Computed values

Compound	Space group	System	Method	Remark	Result	experiment
AgAuNi$_{2}$F$_{6}$	Cmcm	-	r2SCAN	-	total magnetic moment per atom 0.0 μ_B/atom	-
WMoS$_{4}$	-	nanosheet, +0.5% biaxial strain in its plane	GFN1-xTB (tight binding)	-	lowest optical phonon frequency at Γ (imaginary shown as negative) 114.8 1/cm	-
MnPtPdNi	Pmmm	-	r2SCAN	doubtful: it includes the strain energy of another functional's geometry	ΔH$_{f}$ -0.4 eV atom⁻¹	-
LuTaO$_{4}$	P$\bar{4}$m2	-	PBEsol	-	unit-cell parameter a 3.528 Å; c-axis lattice parameter 5.226 Å; density 10.72 g cm⁻³; mean nearest-neighbour distance 2.067 Å	LuTaO4 (phase not stated): density 9.75 g/cm³
Li$_{2}$InHg	Fm$\bar{3}$m	at 2 GPa	LDA	-	bulk modulus B 63 GPa	-
AlSn$_{2}$N	P6$_{3}$/mmc	-	PET-OMAD-S (machine-learned potential)	-	ΔH$_{f}$ 0.3 eV atom⁻¹	-
Zr$_{2}$MoWSi$_{8}$	C222	-	TPSS	-	density of states within about 0.4 eV of the Fermi energy 0.307 states/eV per atom	-
InAl2Sb3	Imm2	-	PET-OMAD-S (machine-learned potential)	-	bulk modulus B 45 GPa	-
In3GaN4	Pm	+1.2% shear strain between [010] and [100]	PBEsol	-	strain energy 0.349 meV/atom; tangential stress 0.646 GPa	-
Ga4SnO8	C2/m	-	GFN1-xTB (tight binding)	-	average volume per atom 12 Å^3/atom	-
Cs$_{2}$SiF$_{6}$	Fm$\bar{3}$m	-	LDA	-	average volume per atom 18 Å^3/atom	volume 19.52 Å³/atom (diffraction)
chalcopyrite AgGaTe$_{2}$	-	-	r2SCAN	-	average volume per atom 31 Å^3/atom	volume 29.51 Å³/atom (diffraction)